Computed values

SrLaNaSSe₂ (space group Cmcm, no. 63), in the unit cell of SrLaAgSSe₂ by HISS+SOC => calculated lowest direct band-gap energy E_dir 3.111 eV
CdHgS₂ (space group Pmc2₁, no. 26) by evGW@r2SCAN => calculated lowest direct band-gap energy E_dir 1.081 eV
Li₂TeIBr₅ (space group Cm, no. 8), -1% strain applied along the [100] axis by ωB97X => calculated lowest direct band-gap energy E_dir 6.737 eV
Sr2PbO4-type dicadmium stannate, +0.75% strain applied along the [001] axis by GW (G₀W₀@HSE06) => calculated lowest direct band-gap energy E_dir 2.184 eV
InRhF₆ (space group R3̄, no. 148) by HSE06 => calculated lowest direct band-gap energy E_dir 3.842 eV, harmonic mean of the directional hole effective masses 4.700 mₑ, polycrystalline shear modulus in the Voigt-Reuss-Hill approximation 28.13 GPa, E_Hill 64.06 GPa, C11 57.77 GPa, C12 -6.37 GPa
In₂B₃N₅ (space group I4̄m2, no. 119), at 2 gigapascals by DD-PBE0 => calculated lowest direct band-gap energy E_dir 1.653 eV
LiLa2CuO2S2 (space group P-4m2) by r2SCAN => calculated lowest direct band-gap energy E_dir 2.417 eV
Li₂LaAlTe₄ (space group P2/m, no. 10) by HISS => calculated lowest direct band-gap energy E_dir 1.089 eV
Li3AgSn2O6 (space group P21) by LDA => calculated lowest direct band-gap energy E_dir 0.380 eV
silver plumbite (Ag₂PbO₂) (space group C2/c, no. 15) by HSE06 => calculated lowest direct band-gap energy E_dir 2.679 eV
Rb₂AuBr (space group P4/mmm, no. 123) by PBEsol => calculated lowest direct band-gap energy E_dir 2.373 eV
Ba₂Lu₂O₅ (space group P4/mmm, no. 123), biaxially strained by -1.5% in the (001) plane by HSE06 => calculated lowest direct band-gap energy E_dir 3.432 eV
3R-molybdenum(IV) selenide (space group R3m, no. 160), -3% strain along [112̄0], no Poisson relaxation by AK13 => calculated lowest direct band-gap energy E_dir 1.702 eV [lab value: unstrained MoSe2 (2H, P63/mmc): smallest direct gap = 1.69 eV (single crystal, 77 K, A exciton series limit, E perpendicular to c, exciton absorption series)]
BaZn₂O₃ (space group Immm, no. 71) by HLE17 => calculated lowest direct band-gap energy E_dir 3.113 eV
CsBaCO₃F (space group P6̄m2, no. 187), in the unit cell of CsSrCO₃F by HSEsol => calculated lowest direct band-gap energy E_dir 6.209 eV
Cs₂RbScF₆ (space group Fm3̄m, no. 225), in the unit cell of Cs₂RbAlF₆ by vdW-DF-cx => calculated lowest direct band-gap energy E_dir 7.483 eV
gallium mononitride (GaN), under biaxial strain of +3% in the (112̄0) plane, other dimensions fixed by GLLB-SC => calculated lowest direct band-gap energy E_dir 2.487 eV [lab value: unstrained GaN (wurtzite, P63mc): band gap = 3.39 eV (298 K)]
Sr2GeSe4 (space group Ama2) by DSH => calculated lowest direct band-gap energy E_dir 3.369 eV [lab value: band gap = 2.0 eV (optical)]
K2NaLiS2 (space group P-4m2) by DD-PBE0 => calculated lowest direct band-gap energy E_dir 4.854 eV
ScAgTe₂ (space group P3̄m1, no. 164) by GW (G₀W₀@r2SCAN) => calculated lowest direct band-gap energy E_dir 1.825 eV
MgCdZn₃O₅ (space group Imm2, no. 44) by HISS => calculated lowest direct band-gap energy E_dir 3.113 eV, harmonic mean of the directional hole effective masses 0.971 mₑ
InPS4 (space group I-4) by HSE06 => calculated lowest direct band-gap energy E_dir 3.653 eV [lab value: band gap = 3.44 eV]
MgIn₂GeN₄ (space group I4̄2m, no. 121) by DD-PBE0 => calculated lowest direct band-gap energy E_dir 1.829 eV
K2NiF4-type dibarium stannate by GW (G₀W₀@HSE06) => calculated lowest direct band-gap energy E_dir 5.469 eV
ScInAl₂O₆ (space group P3̄m1, no. 164), at 4 gigapascals by LDA => calculated lowest direct band-gap energy E_dir 3.295 eV
strontium zincate (SrZnO₂) (space group R3̄m, no. 166), at 12 gigapascals by DD-RSH-CAM => calculated lowest direct band-gap energy E_dir 6.331 eV [lab value: SrZnO2 (Pnma): band gap = 3.95 eV (nanostructure, optical absorption edge)]
GeH (space group R-3m) by HSE06+D3 (remark: doubtful: it relaxed to a cell whose proportions differ from the given one's by over 8%) => calculated lowest direct band-gap energy E_dir 1.808 eV
Sc₅In₃N₈ (space group Pmmm, no. 47) by mBJ => calculated lowest direct band-gap energy E_dir 1.659 eV
Pb3Sn2S5 (space group R-3m) by HISS => calculated lowest direct band-gap energy E_dir 0.437 eV
CsZnSb (space group P6̄m2, no. 187) by LAK => calculated lowest direct band-gap energy E_dir 0.764 eV
NaLiZrSe₃ (space group C2/m, no. 12), under biaxial strain of +1.6% in the (001) plane, other dimensions fixed by DD-RSH-CAM => calculated lowest direct band-gap energy E_dir 2.575 eV
TiSiC₂ (space group P4̄m2, no. 115), -2% strain applied along the [001] axis by HSE12s => calculated lowest direct band-gap energy E_dir 1.135 eV